How well do first-principles methods describe C3H6NO5PZn (P21/c)?

Volume. Calculations give 9.67 Å³/atom with r2SCAN+rVV10. In the lab it is 9.87 Å³/atom (293 K, diffraction).